Simulation summary

| crystal | symmetry | system | theory | remark | result | experiment |
|---|---|---|---|---|---|---|
| orthorhombic SiSe2 | Ibam | - | rev-vdW-DF2 | - | a 5.974 Å; lattice constant b 9.422 Å; length of lattice vector c 5.897 Å; crystallographic density Dx 3.723 g/cm³; nearest-neighbor distance averaged over all atoms 2.307 Å; shortest Si–X distance (X any atom) 2.307 Å | a = 5.998, b = 9.669, c = 5.851 Å (diffraction, on the paper's own axes), density = 3.65 g/cm³ |
| TaNbMo2As4 | Pm | (001) in-plane biaxial strain of -2.4% | DFT (PBE) | - | a 5.971 Å; lattice constant b 3.372 Å; length of lattice vector c 6.686 Å; crystallographic density Dx 9.441 g/cm³; nearest-neighbor distance averaged over all atoms 2.542 Å; shortest Ta–neighbor distance in the first coordination shell 2.565 Å | - |
| Ni2AgSn | Fm-3m | - | DFT (PBE) | - | a 6.192 Å; crystallographic density Dx 9.623 g/cm³; nearest-neighbor distance averaged over all atoms 2.681 Å; shortest Sn–neighbor distance in the first coordination shell 2.681 Å; longest Sn–X distance (X = first-shell neighbor) 2.681 Å | - |
| YFe2BGe | Cmcm | - | DFT (PBE) | - | a 3.884 Å; lattice constant b 10.51 Å; length of lattice vector c 7.033 Å | - |
| ZrTe2 | P-3m1 | (0001) in-plane biaxial strain of +2.25% | PBE+D3(BJ) | - | a 3.963 Å; length of lattice vector c 6.472 Å; crystallographic density Dx 6.536 g/cm³; nearest-neighbor distance averaged over all atoms 2.901 Å; shortest Te–neighbor distance in the first coordination shell 2.901 Å; longest Te–X distance (X = first-shell neighbor) 2.901 Å | unstrained ZrTe2 (CdI2 type, P-3m1): a = 3.95 Å; unstrained ZrTe2 (P-3m1): density = 6.38 g/cm³ |
| BaCaF2Cl2 | P4mm | -1.6% uniaxial strain parallel to [001] | DFT (LDA) | - | a 4.063 Å; length of lattice vector c 6.777 Å; crystallographic density Dx 4.249 g/cm³; nearest-neighbor distance averaged over all atoms 2.581 Å; shortest F–neighbor distance in the first coordination shell 2.353 Å; longest F–X distance (X = first-shell neighbor) 2.980 Å | - |
| ordered Ti0.75Zr0.25Si | Pmmm | - | DFT (PBEsol) | - | a 3.687 Å; lattice constant b 4.253 Å; length of lattice vector c 7.641 Å; crystallographic density Dx 4.812 g/cm³; nearest-neighbor distance averaged over all atoms 2.631 Å; shortest Si–neighbor distance in the first coordination shell 2.599 Å | - |
| Cs2CuAsBr6 | Fm-3m | - | DFT (PBE) | - | a 10.82 Å; crystallographic density Dx 4.628 g/cm³; nearest-neighbor distance averaged over all atoms 2.922 Å | - |
| RbK3VO4 | P-1 | - | PBE+U | - | a 6.537 Å; lattice constant b 6.629 Å; length of lattice vector c 9.525 Å | - |
| ordered Ta0.4Nb0.6C | P-6m2 | - | DFT (PBEsol) | - | a 3.025 Å; length of lattice vector c 14.29 Å; crystallographic density Dx 10.28 g/cm³; nearest-neighbor distance averaged over all atoms 2.254 Å | - |
| WTiSeTe3 | P3m1 | at 2 gigapascals | rev-vdW-DF2 | - | a 3.540 Å; length of lattice vector c 13.14 Å; crystallographic density Dx 8.075 g/cm³; nearest-neighbor distance averaged over all atoms 2.674 Å; shortest Te–neighbor distance in the first coordination shell 2.729 Å; longest Te–X distance (X = first-shell neighbor) 2.777 Å | - |
| Ti3Nb3Al2C4 | P3m1 | - | DFT (r2SCAN) | - | a 3.108 Å; length of lattice vector c 18.77 Å; crystallographic density Dx 5.546 g/cm³; nearest-neighbor distance averaged over all atoms 2.261 Å | - |
| GaTaSe4 | P2/m | - | PBE+D3(BJ) | - | a 5.857 Å; lattice constant b 3.531 Å; length of lattice vector c 6.506 Å; crystallographic density Dx 6.995 g/cm³; nearest-neighbor distance averaged over all atoms 2.557 Å; angle β between the conventional lattice vectors a and c 91.67 degrees | - |
| ScGaAl2O6 | R3 | R3 order with 75% unlike pairs | DFT (PBEsol) | - | a 4.987 Å; length of lattice vector c 13.35 Å; crystallographic density Dx 4.583 g/cm³; nearest-neighbor distance averaged over all atoms 1.912 Å | - |
| FePtPdNi | Pmmm | - | DFT (PBE) | - | a 3.673 Å; lattice constant b 3.843 Å; length of lattice vector c 3.868 Å; crystallographic density Dx 12.65 g/cm³; nearest-neighbor distance averaged over all atoms 2.658 Å; shortest Ni–neighbor distance in the first coordination shell 2.658 Å | - |
| AgIn | P3m1 | - | DFT (r2SCAN) | - | a 3.220 Å; length of lattice vector c 18.67 Å; crystallographic density Dx 8.825 g/cm³; nearest-neighbor distance averaged over all atoms 2.936 Å; shortest In–neighbor distance in the first coordination shell 2.955 Å; longest In–X distance (X = first-shell neighbor) 3.238 Å | - |
| In2Ag3Sn2 | C2/m | - | DFT (PBE) | - | a 5.841 Å; lattice constant b 3.431 Å; length of lattice vector c 15.98 Å; crystallographic density Dx 8.268 g/cm³; nearest-neighbor distance averaged over all atoms 2.953 Å; angle β between the conventional lattice vectors a and c 97.45 degrees | - |
| Al2PSb | R3m | - | DFT (PBE) | - | a 4.139 Å; length of lattice vector c 20.39 Å; crystallographic density Dx 3.403 g/cm³; nearest-neighbor distance averaged over all atoms 2.468 Å | - |
| MgZn2S2Se | P3m1 | - | DFT (PBE) | - | a 3.966 Å; length of lattice vector c 9.807 Å; crystallographic density Dx 3.707 g/cm³; nearest-neighbor distance averaged over all atoms 2.410 Å | - |
| orthorhombic LaScO3 | - | (001) in-plane biaxial strain of +1% | DFT (PBEsol) | - | a 5.831 Å; lattice constant b 8.127 Å; length of lattice vector c 5.594 Å; crystallographic density Dx 5.809 g/cm³; nearest-neighbor distance averaged over all atoms 2.152 Å; shortest Sc–neighbor distance in the first coordination shell 2.092 Å | LaScO3 (Pnma): a = 5.791, b = 8.095, c = 5.68 Å (diffraction, on the paper's own axes); unstrained LaScO3 (perovskite, Pnma): density = 5.786 g/cm³ (from unit-cell volume) |
| Ti4Co7Ge3Si3 | R3m | at 4 gigapascals | DFT (r2SCAN) | - | a 10.55 Å; length of lattice vector c 6.476 Å; crystallographic density Dx 7.229 g/cm³; nearest-neighbor distance averaged over all atoms 2.367 Å; shortest Co–neighbor distance in the first coordination shell 2.270 Å; longest Co–X distance (X = first-shell neighbor) 2.678 Å | - |
| Hf2Zr3O10 | C2/m | - | DFT (PBEsol) | - | a 11.29 Å; lattice constant b 5.048 Å; length of lattice vector c 7.982 Å; crystallographic density Dx 8.164 g/cm³; nearest-neighbor distance averaged over all atoms 2.178 Å; angle β between the conventional lattice vectors a and c 135.0 degrees | - |
| Ho4Gd2Ni2Al | Immm | - | PBE+U | - | a 9.224 Å; lattice constant b 9.619 Å; length of lattice vector c 10.05 Å | - |
| In2GaSb2Bi | Cm | - | DFT (PBE) | - | a 15.40 Å; lattice constant b 4.636 Å; length of lattice vector c 6.575 Å; crystallographic density Dx 5.878 g/cm³; nearest-neighbor distance averaged over all atoms 2.778 Å; angle β between the conventional lattice vectors a and c 115.2 degrees | - |
| ordered Cd0.75Zn0.25S | P3m1 | - | DFT (LDA) | - | a 3.970 Å; length of lattice vector c 13.12 Å; crystallographic density Dx 4.923 g/cm³; nearest-neighbor distance averaged over all atoms 2.413 Å; shortest S–neighbor distance in the first coordination shell 2.290 Å; longest S–X distance (X = first-shell neighbor) 2.487 Å | - |
| WMoO5 | Amm2 | - | DFT (PBE) | - | a 3.811 Å; lattice constant b 3.778 Å; length of lattice vector c 13.08 Å; crystallographic density Dx 6.347 g/cm³; nearest-neighbor distance averaged over all atoms 1.911 Å; shortest Mo–neighbor distance in the first coordination shell 1.905 Å | - |
| ordered Hf0.75Zr0.25O2 | Amm2 | - | DFT (PBEsol) | - | a 3.572 Å; lattice constant b 7.142 Å; length of lattice vector c 10.34 Å; crystallographic density Dx 9.504 g/cm³; nearest-neighbor distance averaged over all atoms 2.064 Å | - |
| wurtzite MgTe | P63mc | +1.6% biaxial strain in the (11-20) plane | DFT (PBE) | - | a 4.646 Å; length of lattice vector c 7.619 Å; crystallographic density Dx 3.599 g/cm³; nearest-neighbor distance averaged over all atoms 2.826 Å; shortest Te–neighbor distance in the first coordination shell 2.826 Å; longest Te–X distance (X = first-shell neighbor) 2.847 Å | unstrained MgTe (wurtzite, P63mc): a = 4.53, c = 7.406 Å (300 K); unstrained MgTe (β, wurtzite, P63mc): density = 3.81 g/cm³ |
| 2H-AlP | - | (0001) in-plane biaxial strain of +2% | DFT (PBEsol) | - | a 3.936 Å; length of lattice vector c 6.272 Å; crystallographic density Dx 2.287 g/cm³; nearest-neighbor distance averaged over all atoms 2.380 Å; shortest P–neighbor distance in the first coordination shell 2.380 Å; longest P–X distance (X = first-shell neighbor) 2.395 Å | unstrained AlP (cubic, F-43m): density = 2.4 g/cm³ (300 K) |
| willemite-II Si3N4 | - | at 15 gigapascals | DFT (PBE) | - | a 6.372 Å; crystallographic density Dx 3.601 g/cm³; nearest-neighbor distance averaged over all atoms 1.726 Å; shortest N–neighbor distance in the first coordination shell 1.726 Å; longest N–X distance (X = first-shell neighbor) 1.726 Å; relative volume change -5.259 % | Si3N4 (amorphous) at ambient pressure: density = 3.1 g/cm³ |
| MoFeB | Fmmm | (001) in-plane biaxial strain of +1% | DFT (PBE) | - | a 4.587 Å; lattice constant b 7.565 Å; length of lattice vector c 7.600 Å; crystallographic density Dx 8.191 g/cm³; nearest-neighbor distance averaged over all atoms 2.288 Å; shortest Fe–neighbor distance in the first coordination shell 2.279 Å | - |
| Sr2HfMnO6 | P4/mmm | -2% uniaxial strain parallel to [001] | DFT (PBE) | not the ground state | a 4.054 Å; length of lattice vector c 7.733 Å; crystallographic density Dx 6.593 g/cm³; nearest-neighbor distance averaged over all atoms 2.103 Å; shortest Hf–neighbor distance in the first coordination shell 2.027 Å; longest Hf–X distance (X = first-shell neighbor) 2.043 Å | - |